{"compound": "ordered Ge₀.₇₅Si₀.₂₅", "space_group": "P3̄m1", "system": "+1% (112̄0) biaxial strain", "method": "PET-OMAD-S (machine-learned potential)", "lowest q = 0 optical phonon frequency ν_opt (minus sign if imaginary) [cm⁻¹]": 51.02}
{"compound": "ZnSnO3", "space_group": "C2/m", "system": "+1.6% biaxial strain in the (100) plane", "method": "PBE0@PBE", "calculated direct band gap [eV]": 3.046, "experimental value": "unstrained ZnSnO3 (R-3): optical gap = 3.7 eV (at an unstated temperature, by optical absorption)"}
{"compound": "CsPbBrCl₂", "space_group": "P4/mmm", "system": "-3% biaxial (100) strain at constant perpendicular cell length", "method": "MACE-MPA-0 (machine-learned potential)", "E_strain [meV atom⁻¹]": 12.95, "mean in-plane stress σ_∥ (positive = tensile) [GPa]": -1.868}
{"compound": "wurtzite Si₀.₅Ge₀.₅", "space_group": "P6₃mc", "system": "uniaxial strain ∥ [0001]: -3.6%", "method": "GFN1-xTB (tight binding)", "remark": "without LO-TO splitting", "highest Γ-point phonon frequency [cm⁻¹]": 354, "experimental value": "Si0.5Ge0.5 (diamond-type random alloy, Fd-3m): highest zone-centre phonon = 490 cm⁻¹ (film, 300 K, Raman scattering)"}
{"compound": "CoAg₂Cu", "space_group": "Pmm2", "method": "MS2", "DOS within ~0.2 eV of E_F [states/eV per atom]": 0.357, "avg. Fermi velocity v_F [10⁵ m/s]": 6.154, "electron spin polarization in an energy window around E_F [%]": -23.77, "maximum local spin moment [Bohr magnetons]": 2.015}
{"compound": "thallium indium diselenide (TlInSe₂)", "space_group": "I4/mcm", "method": "GW (G0W0@PBE)", "calculated band gap E_g [eV]": 0.94, "experimental value": "band gap = 1.2 eV (indirect)"}
{"compound": "KLaHfPbO₆", "space_group": "F4̄3m", "method": "HSE06@PBE", "remark": "doubtful", "calculated direct band gap [eV]": 5.180}
{"compound": "FeCoPt₂B₄", "space_group": "Pm", "system": "+1.6% (100) biaxial strain", "method": "DFT-LDA", "remark": "doubtful: the average over energy may be far from the value at the Fermi level itself, and can even change the other way", "DOS within ~0.2 eV of E_F [states/eV per atom]": 0.253}
{"compound": "Cs₂ZrF₄Br₂", "space_group": "P4/mmm", "system": "uniaxially strained by +2% along [001], zero transverse strain", "method": "DFT-LDA", "remark": "doubtful", "total density of states (TDOS) at E_F [states/eV per atom]": 0.412}
{"compound": "PbGe₉", "space_group": "Imm2", "system": "uniaxial strain ∥ [100]: -3%", "method": "PBEsol+SOC", "calculated band gap E_g [eV]": 0.00}
{"compound": "cupric oxide (CuO)", "space_group": "F4̄3m", "method": "DFT (PBE)", "enthalpy of formation [eV/atom]": -0.47, "experimental value": "CuO (C2/c): formation enthalpy = -37.1 kcal/mol (298 K)"}
{"compound": "Hf2SSe3", "system": "sheet", "method": "DFT (PBE)", "EA [eV]": 4.96}
{"compound": "PdNiSi₂", "space_group": "Pmn2₁", "method": "DFT (PBEsol)", "volume [A^3/atom]": 13.3}
{"compound": "double perovskite Ba₂ScNbO₆", "space_group": "Fm3̄m", "method": "DFT (PBEsol)", "total (electronic + ionic) dielectric constant": 51.5, "experimental value": "Ba2ScNbO6 (phase not stated): static permittivity = 35.7 (ceramic, microwave)"}
{"compound": "Mg₂LaCo₉", "space_group": "R3̄m", "method": "DFT (PBEsol)", "remark": "doubtful", "DOS within ~0.4 eV of E_F [states/eV per atom]": 1.258, "electron spin polarization in an energy window around E_F [%]": -63.47, "maximum local spin moment [Bohr magnetons]": 1.451}
{"compound": "ordered In₀.₅Ga₀.₅N", "space_group": "P3m1", "method": "DFT (PBE)", "elastic constant C33 [GPa]": 284.1, "elastic constant C44 [GPa]": 59.07, "ν_VRH": 0.286, "hardness (Vickers, empirical estimate) [GPa]": 10.47, "v_L (polycrystal) [km/s]": 6.033, "aggregate shear-wave velocity V_S [km/s]": 3.305}